Task: estimate the PBE0@PBE result for a two-dimensional crystal of ordered Sn0.5Ge0.5S0.5Se0.5 (space group P21/m) (number of layers: 2).
Answer: calculated bandgap energy 1.91 eV

Task: estimate the DFT (PBEsol) result for the (001) GeTe surface (space group Pnma) (slab thickness = 8.5 Å) (remark: doubtful: it includes the strain energy of another functional's geometry).
Answer: surface energy per unit area 0.30 J/m2

Task: estimate the r²SCANh result for ordered Sn0.25Si0.25Ge0.5 (space group P1) (remark: doubtful: the step to a band edge, which was taken from another method's bands, may not hold here).
Answer: calculated widest gap in the density of states around EF 0.536 eV and calculated ε(lowest unoccupied) − ε(highest occupied) 0.536 eV

Q: What does rev-vdW-DF2 give for a neutral Te-on-Nb antisite in NbWSe2Te2 (space group P3m1) (24-atom cell, from the pure elements)?
A: The formation energy E_f is 3.45 eV.

Task: estimate the DFT (PBEsol) result for a neutral arsenic vacancy (site 3 of 6) in InAlSc3YAs6 (space group Pmm2) (24-atom simulation cell, with respect to the elemental phases).
Answer: formation energy E_f 1.82 eV

Q: What does r²SCAN+D3(BJ) give for a two-dimensional crystal of ordered CdI1.5Cl0.5 (space group R-3m) (1-layer)?
A: The mean distance to the closest neighbouring atom is 2.874 Å, the thickness excluding van der Waals radii is 3.541 Å and the lattice constant a is 8.298 Å.

Task: estimate the SevenNet-0 (machine-learned potential) result for a neutral nitrogen vacancy (next to 3 Nb and 3 Ta) in NbTa2N3 (space group P-6m2) (24-atom simulation cell, with respect to the elemental phases).
Answer: formation energy E_f 3.42 eV

Task: estimate the r2SCAN meta-GGA result for a neutral copper-on-nickel antisite defect in CuNiSb2 (space group P-3m1) (supercell size: 36 atoms).
Answer: average outward relaxation of the first-neighbor shell around the defect 0.038 Å and largest atomic shift in the host crystal 0.061 Å

Q: What does PBE+D3 give for SnPbI6 (space group R3)?
A: The bulk modulus K is 11 GPa.

Q: What does DFT (PBE) give for the (010) NiPtGe2 surface (space group Pmc21) (slab thickness = 17.9 Å) (remark: doubtful: it includes the strain energy of another functional's geometry)?
A: The surface energy per unit area is 1.56 J/m2.

Q: What does DFT (PBEsol) give for a niobium atom occupying a rhenium lattice site (next to 3 As, 3 Re and 3 S) in Re4As6S3 (space group R3m) (site fraction 1/8)?
A: The substitution energy is -0.19 eV.

Task: estimate the DFT (PBE) result for the (100) AgKTe surface (space group P4/nmm) (slab thickness = 14.2 Å).
Answer: ionisation energy 3.51 eV

Task: estimate the PBEsol+D3(BJ) result for monoclinic In2Ge2O7 (remark: doubtful: it includes the strain energy of another functional's geometry).
Answer: formation energy from the elements -1.64 eV/atom

Q: What does DFT (PBEsol) give for vacancy-ordered double perovskite SnCs2I6?
A: The average volume per atom is 42.8 Å3/atom.
In the lab, it shows a volume of 43.67 Å³/atom (293 K, diffraction).

Task: estimate the MACE-MPA-0 (machine-learned potential) result for SnZnO3 (space group C2/m).
Answer: average volume per atom 12.8 Å3/atom

Q: What does r2SCAN meta-GGA give for a chlorine atom occupying an oxygen lattice site (site 4 of 4) in ScLuSi2O7 (space group C2) (site fraction 1/21)?
A: The lattice constant a is 6.777 Å, the unit-cell parameter b is 8.814 Å, the unit-cell parameter c is 4.748 Å, the mean dopant–nearest-neighbour distance is 2.091 Å and the volume change per atom is 5.244 %.

Task: estimate the r2SCAN meta-GGA result for a two-dimensional crystal of 2H-MoTe2 (number of layers: 2).
Answer: E_vac − E_CBM 3.88 eV
When MoTe2 (P63/mmc) is measured, the electron affinity is 4.14 eV (film, 5.6 nm, UPS valence edge combined with the Tauc gap).

Task: estimate the RPBE result for hexagonal NiMg2 (space group P6222).
Answer: density of states within about 0.4 eV of the Fermi energy 0.502 states/eV per atom

Task: estimate the vdW-DF result for a two-dimensional crystal of monoclinic CrCl3 (1-layer).
Answer: directionally averaged hole effective mass (harmonic mean) 2.914 mₑ and largest on-site spin moment 3.015 μ_B

Task: estimate the PBE+D2 result for the (010) Al4Mg surface (space group P-1) (slab thickness = 18.8 Å).
Answer: work function φ 4.11 eV

Q: What does HSEsol give for P substituting for S in a sheet of Pt3SSe5 (1 in 4)?
A: The calculated ε(lowest unoccupied) − ε(highest occupied) is 0.957 eV, the net spin magnetization integrated over the cell is 1 μ_B and the largest on-site spin moment is 0.225 μ_B.

Task: estimate the DFT (PBEsol) result for PtCs2I6 (space group Fm-3m) (remark: doubtful).
Answer: directionally averaged hole effective mass (harmonic mean) 0.759 mₑ

Q: What does PW91 give for a bismuth atom occupying a tin lattice site in Sn3SiGe5C9 (space group P31m) (site fraction 1/6) (remark: doubtful: the moment doesn't fit the electron count, so bands are partly filled on this k-mesh)?
A: The net spin magnetization integrated over the cell is 0.615 μ_B and the largest on-site spin moment is 0.134 μ_B.

Q: What does DFT (PBE) give for the (001) surface of scheelite-type CaMoO4 (space group I41/a) (11.3 Å film) (remark: doubtful: it includes the strain energy of another functional's geometry)?
A: The surface energy per unit area is 0.42 J/m2.

Task: estimate the DFT-LDA result for a thin (010)-oriented layer of CoFe3 (film thickness ~8 Å, {110}-oriented with respect to the parent cubic axes, Cu in place of the outermost Co).
Answer: magnetization M 2.15 Bohr magnetons per atom

Task: estimate the PBE+rVV10L result for SnReS4 (space group P-6m2).
Answer: density of states within about 0.4 eV of the Fermi energy 0.344 states/eV per atom

Q: What does DFT (PBEsol) give for ordered SrHf0.5Zr0.5O3 (space group P4/mbm)?
A: The formation energy from the elements is -3.46 eV/atom.

Q: What does HSE06@PBE give for a neutral S vacancy (site 3 of 3) in W2S3Se (space group P3m1) (24-atom cell)?
A: The calculated widest gap in the density of states around EF is 0.774 eV and the calculated ε(lowest unoccupied) − ε(highest occupied) is 0.774 eV.

Task: estimate the DFT (PBEsol) result for a neutral aluminum-on-arsenic antisite defect (next to 1 Al and 3 In) in ordered In0.5Al0.5As (space group R3m) (supercell size: 32 atoms).
Answer: average outward relaxation of the first-neighbor shell around the defect 0.038 Å and largest atomic shift in the host crystal 0.193 Å

Q: What does optB88-vdW give for the (100) surface of HfTiSi2 (space group Pmn21) (5.5 Å film)?
A: The calculated bandgap energy is 0.00 eV.

Task: estimate the HSE06 hybrid DFT result for the (001) face of low cristobalite (SiO2) (slab thickness = 7.1 Å).
Answer: ionisation energy 9.37 eV
Measurements on SiO2 (amorphous) find an ionisation energy of 9.4 eV.

Q: What does r2SCAN meta-GGA give for a thin (111)-oriented layer of Ag (about 10 Å thick, with tin in place of the outermost silver)?
A: The work function φ is 3.93 eV.